First-principles data

With DFT (r2SCAN), we obtain for KHo2CuSe4 (Cmcm) a cell volume per atom of 25.3 Å³/atom. Experiment gives it a volume of 25.16 Å³/atom (diffraction). With DFT (r2SCAN), we obtain for PtNiCo$_4$ (Amm2, No. 38) a cell volume per atom of 11.5 Å³/atom.